Q: What does r2SCAN give for trigonal AlAs2Ga3N2 [#156]?
A: The mean atomic volume is 16.3 Å³/atom.

Q: What does HSE06 give for tetragonal Na3Se4Ta [#121]?
A: The mean atomic volume is 32.6 Å³/atom.

Task: estimate the PET-OMat-S+D3(BJ) (machine-learned potential) result for rhombohedral BiSbSeTe2 [#160].
Answer: mean atomic volume 30.9 Å³/atom

Q: What does PBEsol give for orthorhombic Ba2Ga3Pd [#69]?
A: The mean atomic volume is 27.0 Å³/atom.

Q: What does PET-OMat-S (machine-learned potential) give for Ag2HgGeSe2Te2 [P1] (P1 order with 67% unlike pairs)?
A: The mean atomic volume is 30.4 Å³/atom.

Q: What does PBEsol give for cubic Np3Te4 [#220]?
A: The mean atomic volume is 27.2 Å³/atom.
In experiments on it, the volume is 29.71 Å³/atom (diffraction).

Task: estimate the PET-OMat-S (machine-learned potential) result for rhombohedral B5Bi2P2Sb [#160] (-3.6% biaxial strain in the (11-20) plane).
Answer: mean atomic volume 15.8 Å³/atom

Q: What does r2SCAN give for monoclinic Co2NiSi3Ti3 [#8]?
A: The mean atomic volume is 14.4 Å³/atom.